crystal; space group; case; functional; remark; result; expt.
tetragonal gallium(III) telluride; I4_1md; -0.75% biaxial strain in the (001) plane; HISS; -; calculated VBM–CBM gap 1.88 eV; unstrained Ga2Te3 (defect zincblende, F-43m): band gap = 1.35 eV
In3AlAs3Sb; R3m; -; vdW-DF2; -; min. optical phonon freq. at Γ (imag. as negative) 29.86 cm^-1; -
orthorhombic Hg3 Pb1 S2 Te2; Amm2; -; DFT-PBEsol; -; heat of formation -0.18 eV per atom; -
tetragonal C4 Ge1 Si4 Sn1; I-4; -0.75% uniaxial strain along [001]; DFT-PBEsol; -; volume 13.0 Å^3/atom; -
tetragonal Ge1 Ni2 Pd1; P4/mmm; -; rVV10; -; volume 13.1 Å^3/atom; -
Cd2SiS4; I-42m; on the lattice of Hg2SiS4; DFT-HSE06; -; calculated VBM–CBM gap 3.20 eV; -
BaMgAlSn2; I-4m2; +2.25% shear strain between [001] and [100]; DFT-r2SCAN; -; "average nearest-neighbour interatomic distance 3.017 Å; shortest bond length from Mg to its first coordination sphere 2.862 Å; longest Mg–X distance (X = first-shell neighbor) 2.886 Å"; -
CoCuAl2; Imm2; -; DFT-PBEsol; -; "unit cell dimension a 3.356 Å; lattice parameter b 3.654 Å; length of lattice vector c 7.923 Å; ρ 6.030 g/cm^3; average nearest-neighbour interatomic distance 2.481 Å"; -
tetragonal S4 Sc3; I4/mmm; -0.8% biaxial strain in the (100) plane; DFT-r2SCAN; -; calculated VBM–CBM gap 0.00 eV; -
trigonal C4 Cr1 Si1 Ti2; P3m1; -; PET-OMat-S (machine-learned potential); -; bulk elastic modulus 169 GPa; -
tetragonal Ag2 Sc1 Y1; P4/mmm; -; DFT-PBEsol; -; "N(E) within ~0.4 eV of EF 0.930 states/eV per atom; Hill-averaged shear modulus GH 29.52 GPa; Hill-averaged Young's modulus 79.07 GPa; highest Γ-point phonon frequency of the simulation cell 180.9 cm^-1; enthalpy of mixing ΔH_mix from the Pm-3m end members YAg and ScAg 23.04 meV/atom; Poisson's ratio (Hill) 0.339"; -
rhombohedral Al7 P2 Sb5; R3m; -; DFT-PBEsol; -; Debye temperature derived from elastic moduli 319.8 K; -
hexagonal Cu1 Sn1 Y1; P6_3mc; on the lattice of ZrCuSn; PET-OMAD-S (machine-learned potential); without LO-TO splitting; maximum zone-center phonon frequency (no LO-TO splitting) 236 cm^-1; -
orthorhombic Ga1 Si1 Ti1; Cmcm; +0.8% uniaxial strain along [010]; DFT-HSE06; -; calculated VBM–CBM gap 0.00 eV; -
tetragonal Au2 Si2 Y1; I4/mmm; -; BEEF-vdW; -; N(E) within ~0.2 eV of EF 0.246 states/eV per atom; -
Y2MnFe3Al4C2; Fmmm; -; DFT (LDA); doubtful: it includes the strain energy of another functional's geometry; heat of formation -0.43 eV per atom; -
GeSnS2; Amm2; -; r2SCAN-L; -; electron effective mass 0.21 m_e; -
TaPd2; Immm; +3.6% biaxial strain in the (001) plane, other dimensions held; PET-OMat-S (machine-learned potential); -; "E_strain 52.89 meV/atom; half-trace of the in-plane stress tensor (compression negative) 13.49 GPa"; -
Rb2CdSnCl6; R-3; -; DFT-PBEsol; -; hole effective mass mh* harmonically averaged over directions 0.707 m_e; -
Y2Au2Al; Cmmm; -; DFT-HSE06; -; min. optical phonon freq. at Γ (imag. as negative) 74.66 cm^-1; -
trigonal Ca1 H1 In1 Si1; P3m1; on the lattice of CaInGeH; DFT-HSE06; -; min. optical phonon freq. at Γ (imag. as negative) 116.0 cm^-1; -
GaAl3N2P2; P3m1; -; DFT-PBEsol; -; "Hill-averaged shear modulus GH 51.83 GPa; Hill-averaged Young's modulus 135.1 GPa; second-order elastic constant C11 179.5 GPa; second-order elastic constant C12 71.49 GPa; second-order elastic constant C13 74.56 GPa; second-order elastic constant C33 235.9 GPa"; -
1T-HfSe2; P-3m1; +1.5% shear strain between [1-100] and [0001]; rVV10; without LO-TO splitting; maximum zone-center phonon frequency (no LO-TO splitting) 206 cm^-1; -
BaIn2Ga2; I4/mmm; at 6 GPa; DFT (LDA); -; volume 22.1 Å^3/atom; -
NaLiS; F-43m; -; PBEsol+D3(BJ); -; min. optical phonon freq. at Γ (imag. as negative) 275.5 cm^-1; -
RuPtRhAl3; Amm2; -; PET-MAD-S 1.6 (machine-learned potential); without LO-TO splitting; maximum zone-center phonon frequency (no LO-TO splitting) 372 cm^-1; -
K2NiF4-type Ca2SiO4; I4/mmm; -; PET-OMAD-S+D3(BJ) (machine-learned potential); -; volume 10.3 Å^3/atom; Ca2SiO4 (P21/c): volume = 12.37 Å³/atom (diffraction)
rhombohedral Al1 In3 P3 Sb1; R3m; -; HISS; -; volume 26.0 Å^3/atom; -
monoclinic Ga1 Si1 Y2; Pm; -; DFT-r2SCAN; -; calculated VBM–CBM gap 0.00 eV; -
monoclinic Al1 Bi3 In4 Sb2; C2; -; DFT-PBEsol; -; heat of formation 0.01 eV per atom; -
trigonal Al1 B1 Ga2 Sb4; P3m1; +1% biaxial strain in the (0001) plane; r2SCAN+SOC; -; volume 26.7 Å^3/atom; -
ScIn2GaO6; P-6m2; -; WC; -; calculated VBM–CBM gap 1.85 eV; -